- Rh2PdAl3 (P4/mmm), Ni substituting for Pd, 1 in 4: PBEsol+DMFT largest lasting moment of a d shell in the paramagnet 0.073 μB, largest instantaneous moment of a d shell 1.122 μB
- Pd4 Sc2 Y1 Zn1 (R-3m, rhombohedral), La substitutional on Y, on 1 of 4 sublattice sites: r2SCAN+SOC substitution energy 0.42 eV
- Cu1 Sc3 Si2 Zn3 (P-62m, hexagonal): r2SCAN-L volume 16.2 Å³/atom
- Ag1 Au2 C3 Ni9 (P-3m1, trigonal): PBEsol density of states within about 0.4 eV of the Fermi level 0.852 states/eV per atom, spin polarisation near the Fermi level -7.43 %, largest spin moment on one atom 0.165 μB, energy of mixing from Ni3AuC and Ni3AgC in the Pm-3m structure -0.773 meV/atom
- B1 zinc(II) oxide, Y substitutional on Zn, doped with 3.7% yttrium: r²SCAN computed widest gap near the Fermi level 1.548 eV, computed gap between filled and empty levels 0.000 eV [experiment: undoped ZnO (P63mc): band gap 3.37 eV (300 K)]
- tin(IV) selenide (SnSe<sub>2</sub>) (R-3m, rhombohedral): rVV10 volume 27.5 Å³/atom [experiment: SnSe2 (P-3m1): volume 25.73 Å³/atom (diffraction)]
- Fe2 Pd1 Pt1 Si2 (P4mm, tetragonal): BEEF-vdW density of states within about 0.4 eV of the Fermi level 0.643 states/eV per atom, spin polarisation near the Fermi level -67.75 %, largest spin moment on one atom 1.925 μB
- Al5 Cu1 Ta2 (P4/mmm, tetragonal), neutral antisite Cu on the Ta sublattice (next to 8 Al and 4 Cu), 32 atoms/cell: r2SCAN+SOC density of states within about 0.4 eV of the Fermi level 0.359 states/eV per atom
- Ag1 Ge4 Ni3 Y2 (C222, orthorhombic), Zn substitutional on Ge (site 2 of 3), on 1 of 12 sublattice sites: PET-OMat-S (machine-learned potential) substitution energy 0.37 eV
- C15 TaV2 (Fd-3m), Ti substituting for V, 1 in 16: AM05 density of states within about 0.4 eV of the Fermi level 1.386 states/eV per atom
- fergusonite lutetium niobate, La substitutional on Lu, on 1 of 4 sublattice sites: r2SCAN+D3(BJ) substitution energy 0.44 eV
- dizirconium carbide (Zr<sub>2</sub>C) (R-3m, rhombohedral), (11-20) face, 8.3 Å thick film: SevenNet-l3i5 (machine-learned potential) surface energy 1.83 J/m2
- V5Mn6Si (Cmmm), (010) surface, 12.0 Å film: r²SCAN (remark: doubtful) surface energy 2.36 J/m2
- cubic titanium trialuminide, Zr substitutional on Ti, on 1 of 8 sublattice sites: AM05 density of states within about 0.4 eV of the Fermi level 0.545 states/eV per atom
- chalcopyrite AgGaS2 (I-42d): SevenNet-l3i5 (machine-learned potential) formation energy -0.52 eV/atom [experiment: formation enthalpy -302.8 kJ/mol, or -0.7846 eV/atom (298 K, EMF)]
- RhPd4Ni4 (I4/mmm), (110) surface, 16.8 Å film: r²SCAN density of states within about 0.2 eV of the Fermi level 0.967 states/eV per atom, spin polarisation near the Fermi level -73.09 %, largest spin moment on one atom 1.119 μB
- Ga1 Ir2 Ni1 (Fm-3m, cubic), Mn substitutional on Ir, on 1 of 16 sublattice sites: r2SCAN+rVV10 density of states within about 0.4 eV of the Fermi level 0.512 states/eV per atom, spin polarisation near the Fermi level -34.02 %, net spin moment of the cell 17.34 μB, largest spin moment on one atom 3.670 μB
- Cd1 Ga4 P4 S1 (Cm, monoclinic): r²SCAN lattice constant a 6.731 Å, lattice constant b 3.886 Å, lattice constant c 16.30 Å
- Hf3Zn2In, (101) film, about 12 Å thick ({301} on the underlying tetragonal axes): HSE06 density of states within about 0.2 eV of the Fermi level 0.763 states/eV per atom
- Cu2 S2 Si1 Te2 Zn1 (C2, monoclinic), Sb substitutional on Te, on 1 of 8 sublattice sites: r²SCAN lattice constant a 12.45 Å, lattice constant b 5.580 Å, lattice constant c 5.576 Å, mean distance from the doped site to its 4 nearest neighbours 2.554 Å, change in volume per atom -0.084 %
- MgNb2Rh3 (P4/mmm): HSE06 (remark: doubtful: it includes the strain energy of another functional's geometry) formation energy -0.59 eV/atom
- B2 Cr1 Ir5 Sc2 (P4/mbm, tetragonal), vanadium substitutional on Cr, on 1 of 4 sublattice sites: r²SCAN substitution energy -0.83 eV
- Ag1 In1 Sr1 Zn2(1 0 0) surface (Imm2, orthorhombic), 8.6 Å thick film: r²SCAN surface energy 0.79 J/m2
- Cs1 Hf1 Te5 U1 (Pmma, orthorhombic): PBEsol volume 33.0 Å³/atom